DFT results

SevenNet-l3i5 (machine-learned potential) run on Cs₂SrCdBi₂ [P4̄m2, #115], on the lattice of Cs2SrMgBi2 (remark: without LO-TO splitting) finished: highest Γ-point phonon frequency = 105 cm^-1
PBEsol run on RuAu₃ [Pm3̄m, #221] (remark: without LO-TO splitting) finished: highest Γ-point phonon frequency = 174 cm^-1
PET-MAD-S 1.6 (machine-learned potential) run on Cu₂CdSnSeSTe₂ [Cm, #8] (remark: without LO-TO splitting) finished: highest Γ-point phonon frequency = 280 cm^-1
r2SCAN run on ScAlN₂ [I4₁/amd, #141], -1.5% biaxial strain in the (110) plane (remark: without LO-TO splitting) finished: highest Γ-point phonon frequency = 696 cm^-1
r2SCAN run on Hg₄Zn₂S₃Se₃ [P3m1, #156], -2.25% biaxial strain in the (0001) plane (remark: without LO-TO splitting) finished: highest Γ-point phonon frequency = 325 cm^-1
PBEsol run on potassium azide [R3̄m, #166], +4.5% shear strain between [1-100] and [11-20] (remark: without LO-TO splitting) finished: highest Γ-point phonon frequency = 2134 cm^-1; vs expt.: unstrained KN3 (I4/mcm): highest zone-centre phonon = 2002 cm⁻¹ (infrared)
SevenNet-0 (machine-learned potential) run on LiMn₂IO₆ [R3, #146] (remark: without LO-TO splitting) finished: highest Γ-point phonon frequency = 606 cm^-1
PET-OMAD-S+D3(BJ) (machine-learned potential) run on 3R-gallium selenide, +4.5% shear strain between [11-20] and [1-100] (remark: without LO-TO splitting) finished: highest Γ-point phonon frequency = 307 cm^-1; vs expt.: unstrained GaSe (γ, R3m): highest zone-centre phonon = 307.4 cm⁻¹ (single crystal, 298 K, A1 mode, Raman scattering)
r2SCAN run on AlGa₃P₃Sb [P3m1, #156] (remark: without LO-TO splitting) finished: highest Γ-point phonon frequency = 434 cm^-1
MACE-MPA-0+D3(BJ) (machine-learned potential) run on dichlorodifluoromethane [Fdd2, #43], at 6 GPa (remark: doubtful: it relaxed to a cell whose proportions differ from the given one's by over 8%; without LO-TO splitting) finished: highest Γ-point phonon frequency = 1068 cm^-1
r2SCAN run on Ge₅SSe₂Te₂ [R3m, #160], +2% biaxial strain in the (0001) plane (remark: without LO-TO splitting) finished: highest Γ-point phonon frequency = 231 cm^-1
r2SCAN run on K2CaIBr3 [Cm] (remark: without LO-TO splitting) finished: highest Γ-point phonon frequency = 200 cm^-1